Compound & Space group & System & experimental value & Theory & Remark & Result \\
\hline
tetragonal BaAl2HfO6 & P4/mmm & - & - & DFT (PBE) & doubtful: it includes the strain energy of another functional's geometry & formation energy from the elements -2.83 eV per atom \\
trigonal GeSi2 & P3m1 & biaxial ε_∥ = -1.6%, (11-20) plane & - & PET-OMAD-S (machine-learned potential) & - & energy relative to the unstrained structure 5.577 meV/atom; ⟨σ_∥⟩ (tension positive) -2.681 GPa \\
MgZnO2 & R-3m & -1% biaxial strain in the (0001) plane & - & DFT (PBE) & - & average volume per atom 9.8 A^3/atom \\
cubic Ca3AsSb & Pm-3m & +2.4% axial strain in the [110] direction & - & DFT (PBEsol) & - & average volume per atom 32.3 A^3/atom \\
TiSnSe4 & P2/m & - & - & PET-OMat-S (machine-learned potential) & doubtful: it includes the strain energy of another functional's geometry & formation energy from the elements -0.65 eV per atom \\
orthorhombic In6P5As & C222 & biaxial ε_∥ = -1.2%, (001) plane & - & GFN1-xTB (tight binding) & - & energy relative to the unstrained structure 1.735 meV/atom; ⟨σ_∥⟩ (tension positive) -0.882 GPa \\
c-BN & - & - & volume 5.91 Å³/atom (diffraction) & MACE-MPA-0 (machine-learned potential) & - & average volume per atom 6.0 A^3/atom \\
monoclinic ordered Ta0.5Nb0.5Sb & Cc & - & - & DFT (PBEsol) & - & energy relative to the Pc ordering 0.166 meV/atom \\